Computed values

Crystal	Symmetry	System	Functional	Result	lab value
chalcopyrite CuAlS<sub>2</sub>	I-42d	at 2 GPa	DFT-PBEsol	a-axis lattice constant 5.219 Å; unit-cell edge length c 10.39 Å; mass density 3.628 g/cm^3; ⟨d<sub>NN</sub>⟩ 2.255 Å; shortest Al–X distance (X in the first shell) 2.253 Å; longest Al–neighbour distance in the first coordination sphere 2.253 Å	CuAlS2 (I-42d) at ambient pressure: a = 5.323 Å; CuAlS2 (chalcopyrite, I-42d) at ambient pressure: density 3.47 g/cm³
MnNi3Ga2	P-3m1	+0.75% biaxial strain in the (0001) plane	DFT (r2SCAN)	a-axis lattice constant 4.099 Å; unit-cell edge length c 5.007 Å; mass density 8.443 g/cm^3; ⟨d<sub>NN</sub>⟩ 2.461 Å; shortest Ni–X distance (X in the first shell) 2.440 Å; longest Ni–neighbour distance in the first coordination sphere 3.051 Å	-
SnPb3C2Ge2	Pmm2	+1.6% biaxial strain in the (001) plane	DFT (r2SCAN)	a-axis lattice constant 3.956 Å; b 4.205 Å; unit-cell edge length c 11.82 Å; mass density 7.678 g/cm^3; ⟨d<sub>NN</sub>⟩ 2.435 Å; shortest Sn–X distance (X in the first shell) 2.291 Å	-
SrCa<sub>5</sub>Te<sub>6</sub>	C2/m	-	hybrid DFT (HSE06)	a-axis lattice constant 7.880 Å; b 13.65 Å; unit-cell edge length c 7.879 Å; mass density 4.381 g/cm^3; ⟨d<sub>NN</sub>⟩ 3.179 Å; β (conventional cell) 109.5 °	-
SeS<sub>2</sub>	C2	+1.5% uniaxial strain along [010]	r2SCAN+D3(BJ)	a-axis lattice constant 7.633 Å; unit-cell edge length c 4.589 Å; mass density 3.084 g/cm^3; ⟨d<sub>NN</sub>⟩ 2.108 Å; shortest Se–X distance (X in the first shell) 2.234 Å; longest Se–neighbour distance in the first coordination sphere 2.234 Å	-
SbI<sub>3</sub>Br<sub>2</sub>Cl<sub>6</sub>	P-1	at 1.5 GPa	r2SCAN+D3(BJ)	a-axis lattice constant 6.945 Å; b 6.939 Å; unit-cell edge length c 7.560 Å; mass density 4.065 g/cm^3; ⟨d<sub>NN</sub>⟩ 2.466 Å; shortest Br–X distance (X in the first shell) 2.498 Å	-
FeIr<sub>3</sub>	P4/mmm	+2.4% biaxial strain in the (110) plane	DFT-PBEsol	a-axis lattice constant 3.793 Å; unit-cell edge length c 3.853 Å; mass density 18.96 g/cm^3; ⟨d<sub>NN</sub>⟩ 2.634 Å; shortest Fe–X distance (X in the first shell) 2.634 Å; longest Fe–neighbour distance in the first coordination sphere 2.729 Å	unstrained FeIr3 (chengdeite, Pm-3m): density 19.3 g/cm³ (X-ray density)
VCoGe	P6<sub>3</sub>/mmc	-2.4% biaxial strain in the (0001) plane	DFT (r2SCAN)	a-axis lattice constant 3.988 Å; unit-cell edge length c 5.201 Å; mass density 8.463 g/cm^3; ⟨d<sub>NN</sub>⟩ 2.402 Å; shortest Ge–X distance (X in the first shell) 2.302 Å; longest Ge–neighbour distance in the first coordination sphere 2.644 Å	-